{"compound": "gold", "space_group": "No. 229", "method": "rSCAN", "volume [Å³/atom]": 18, "expt.": "Au (Fm-3m): volume = 16.96 Å³/atom (diffraction)"}
{"compound": "GeBi4Te7", "space_group": "No. 164", "method": "GFN1-xTB (tight binding)", "volume [Å³/atom]": 29}
{"compound": "ω-titanium", "system": "at 6 GPa", "method": "spline MEAM (force field)", "volume [Å³/atom]": 16, "expt.": "Ti (P63/mmc) at ambient pressure: volume = 17.64 Å³/atom (diffraction)"}
{"compound": "W2MoSi6", "space_group": "No. 21", "system": "-0.8% biaxial strain in the (100) plane", "method": "PET-MAD-S 1.6 (machine-learned potential)", "volume [Å³/atom]": 13}
{"compound": "ordered AlP0.25As0.75", "space_group": "No. 215", "method": "DFT (r2SCAN)", "volume [Å³/atom]": 22}
{"compound": "GeSi2N4", "space_group": "No. 11", "system": "-2.4% biaxial strain in the (001) plane", "method": "PET-MAD-S 1.6 (machine-learned potential)", "volume [Å³/atom]": 11}
{"compound": "InGaS3", "space_group": "No. 12", "system": "+1% biaxial strain in the (001) plane", "method": "DFT (PBEsol)", "volume [Å³/atom]": 22}
{"compound": "cadmium tin diphosphide", "space_group": "No. 156", "system": "at 3 GPa", "method": "DFT (PBE)", "volume [Å³/atom]": 25}
{"compound": "In2Ga2P3As", "space_group": "No. 160", "system": "+3% uniaxial strain along [0001]", "method": "DFT (PBEsol)", "volume [Å³/atom]": 24}
{"compound": "disilicon carbide", "space_group": "No. 156", "system": "at 2 GPa", "method": "MEAM (force field)", "volume [Å³/atom]": 13}
{"compound": "Be2BiI", "space_group": "No. 156", "method": "r2SCAN+D4", "volume [Å³/atom]": 27}
{"compound": "IrPt2NiSi4", "space_group": "No. 6", "system": "+1.5% biaxial strain in the (100) plane", "method": "PET-OMat-S (machine-learned potential)", "volume [Å³/atom]": 15}
{"compound": "tungsten(VI) sulfide", "space_group": "No. 63", "method": "PET-OMAD-S (machine-learned potential)", "volume [Å³/atom]": 25}
{"compound": "potassium nitrite", "space_group": "No. 8", "method": "DFT (PBEsol)", "volume [Å³/atom]": 18, "expt.": "volume = 18.41 Å³/atom (diffraction)"}
{"compound": "L10 NiFe", "system": "-2.4% biaxial strain in the (001) plane", "method": "MACE-MPA-0 (machine-learned potential)", "volume [Å³/atom]": 11, "expt.": "unstrained NiFe (P4/mmm): volume = 11.49 Å³/atom (diffraction)"}
{"compound": "InGa3Sb4", "space_group": "P-4m2", "method": "DFT (PBEsol)", "volume [Å³/atom]": 30}